Computed values

When the (103) Ba7ScW8O32 surface [I-4, no. 82] is calculated with r²SCAN, the surface energy is 0.50 J/m2.

We ran r²SCAN on Co3Ir2 [C2/m, no. 12] and found that its mean atomic volume is 12.5 Å3/atom.

When SrCu9Si4 [I4/mcm, no. 140] is calculated with r²SCAN, the mean atomic volume is 13.5 Å3/atom. Experimentally, it has a volume of 13.78 Å³/atom (diffraction).

We ran r²SCAN on the (041) Fe2Co5Sn surface [Pbam, no. 55] and found that its vacuum work function is 4.71 eV.

When beta-NaFeO2-type LiGaS2 is calculated with r2SCAN+rVV10, the formation enthalpy is -1.19 eV per atom.

When Pr9In3N2 [P-3m1, no. 164] is calculated with r²SCAN, the mean atomic volume is 28.2 Å3/atom.

We ran r²SCAN on Sc7HfMo12O48 [P1, no. 1] and found that its formation enthalpy is -2.65 eV per atom.

When Sc3SnN2 [P63/mmc, no. 194] is calculated with r2SCAN+rVV10, the G is 102 GPa and the Young's modulus E is 247 GPa.

We ran r²SCAN on interstitial Cl in InAlO2 [R-3m] and found that its M_tot(host cell + one Cl atom) − M_tot(host cell) is 0.00 μB.

We ran r²SCAN on the (01-12) MnFeGe surface [P-3m1, no. 164] and found that its surface energy is 1.34 J/m2.

When Vac_B^0 in Ba3(BO3)As [P63/mmc, no. 194] (B-rich conditions) is calculated with r2SCAN+rVV10, the defect formation energy is 8.98 eV.

We ran HSE06+D3 on Ag2ZnGeTe3S [Cm, no. 8] and found that its computed lowest direct bandgap is 0.60 eV, its computed energy gap including spin-orbit interaction is 0.50 eV, its density is 5.96 g/cm^3 and its ΔE vs. competing phases is 101 meV per atom.

When a dilute Nb solute in Zr5Si4 [P41212, no. 92] is calculated with GGA-PBEsol, the heat of solution of niobium on the zirconium sublattice is -0.69 eV, the enthalpy of solution of Nb substituting for Zr at the solubility limit is -0.14 eV and the ΔV per Nb-for-Zr substitution is -5.4 Å³.

We ran r2SCAN, harmonic on InB3O6 [C2, no. 5] and found that its r2SCAN wavenumber of the lowest Γ-point optical phonon (negative when imaginary) is 138 cm⁻¹, its ω_max(Γ) (r2SCAN, no LO-TO splitting) is 1527 cm⁻¹, its softest cell-doubling zone-boundary phonon in r2SCAN (imaginary frequencies given as negative) is 15 cm⁻¹, its most negative vibrational frequency with the r2SCAN meta-GGA (0 if all frequencies are real) is 0 cm⁻¹, its r²SCAN maximum phonon frequency ω_max is 1576 cm⁻¹ and its ⟨ωph⟩ (r2SCAN) is 622 cm⁻¹.

When the (201) surface of Tb2MgPd2 [P4/mbm] is calculated with RPBE, the adsorption energy of atomic oxygen at the GGA-RPBE level is -2.66 eV, the E_ads of CO (RPBE) is -0.94 eV and the energy of adsorption of O minus that of CO using the Hammer–Hansen–Nørskov revised PBE (RPBE) functional is -1.72 eV.

We ran r²SCAN on BaRhAl4 [Pmma, no. 51] and found that its mean atomic volume is 21.6 Å3/atom.

When SrLaCuSe3 [Pnma] is calculated with r²SCAN, the computed electronic band gap is 1.46 eV.

We ran r2SCAN+rVV10 on RbCu3Te2 [C2/m, no. 12] and found that its formation enthalpy is -0.39 eV per atom.

When rhombohedral CdTiO3 is calculated with r2SCAN+rVV10, the G is 58 GPa and the Young's modulus E is 157 GPa. Experimentally, CdTiO3 (perovskite, Pnma) has a shear modulus of 98 GPa (isotropic aggregate).

We ran r2SCAN+U on the (121) orthorhombic LuCrO3 surface (remark: with the H2O split) and found that its adsorption energy of H2O at a cation site is -2.32 eV and its E_ads(CO) − E_ads(H2O) on a metal or metalloid ion is 1.47 eV.

We ran r2SCAN+rVV10 on ZnMn3Te4 [P-43m, no. 215] and found that its formation enthalpy is -0.53 eV per atom.

We ran r²SCAN on SmHf2N3 [I4/mmm, no. 139] (remark: 4f levels left out) and found that its computed electronic band gap is 0.00 eV.

When LuMoO4 [C2/c, no. 15] is calculated with r2SCAN+U, the G is 80 GPa and the Young's modulus E is 208 GPa.

When the (0001) Ir2AlGe2 surface [P-3m1, no. 164] is calculated with r²SCAN, the surface energy is 0.97 J/m2.

We ran r²SCAN on CuAsSe [Pnma, no. 62] and found that its formation enthalpy is -0.17 eV per atom.

We ran r²SCAN on CaGeO3 perovskite [Pnma, no. 62] and found that its density is 5.15 g/cm^3, its ΔE vs. competing phases is 65 meV per atom and its cohesive energy of the solid is 5.37 eV per atom. As measured, it has a density of 5.17 g/cm³ (perovskite).

When the (010) BaS3 surface [P21212, no. 18] is calculated with r2SCAN+rVV10, the surface energy is 0.45 J/m2.

We ran r²SCAN on MAX-phase Ti2AlN and found that its G is 130 GPa and its Young's modulus E is 311 GPa. In experiments on it, the shear modulus is 112 GPa (ultrasonic pulse echo) and the Young's modulus is 285 GPa (polycrystal, resonant ultrasound spectroscopy).

We ran an optimally tuned hybrid (PBE-based, with a spin-orbit correction) on Ag2In2Te3S [C2, no. 5] and found that its computed Eg^dir − Eg (optimally tuned hybrid) is 0.00 eV.

When Cs2W(O2)4 [P21/c, no. 14] is calculated with G₀W₀@r2SCAN, the computed Eg (G0W0) is 5.49 eV.

When Sn5Te4Se [R-3m, no. 166] is calculated with vdW-DF-cx, the density is 6.45 g/cm^3, the ΔE vs. competing phases is 4 meV per atom and the DOS(EF) is 0.01 per eV per atom.

When In32SiP31 [P-43m, no. 215] is calculated with r2SCAN+rVV10, the mean atomic volume is 25.6 Å3/atom.